Compound, Space group, System, lab value, Theory, Remark, Average volume per atom [Å³/atom]
rutile SnO2, P42/mnm, -2.4% biaxial strain in the (100) plane, unstrained SnO2 (P42/mnm): volume 11.92 Å³/atom (diffraction), r2SCAN0, -, 11.6
CeCo2P2, "I4/mmm, #139", -, -, r2SCAN, doubtful, 14.4
Ta5W, "C2/m, #12", -, -, PET-MAD-S 1.6 (machine-learned potential), -, 17.7
La2NbAsO8, "I-4m2, #119", "biaxial ε_∥ = +2%, (100) plane", -, MACE-MPA-0 (machine-learned potential), -, 16.7
CaNiPdSi2, "I-4m2, #119", -, -, LDA, -, 15.7
BeAg2GeS4, "I-42m, #121", -, -, MS1, -, 19.9
MgZnGa, F-43m, -, -, PBEsol, -, 18.7
HfAuAl, "P-6m2, #187", -, -, PET-MAD-S 1.6 (machine-learned potential), -, 17.9
ordered Mg0.25Cd0.75S0.5Se0.5, "Pm, #6", -, -, PBEsol+U, -, 25.9
BaPdCdGa, R3m, -, -, HSE06, -, 26.9
Mn2Pb, "P6_3/mmc, #194", -, -, PBEsol, -, 16.4
ordered In0.25Ga0.75P0.75Sb0.25, "P3m1, #156", at a pressure of 2 GPa, -, SOGGA, -, 22.5
RaGa2H6, R3m, -, -, PET-MAD-S 1.6 (machine-learned potential), -, 17.6
Ti3CN2, "P-3m1, #164", -, -, r2SCAN, -, 9.7
Al3PAs2, I-4m2, +1% biaxial strain in the (001) plane, -, PBEsol, -, 22.3
TaNbMn, "Ima2, #46", -, -, r2SCAN+rVV10, -, 15.7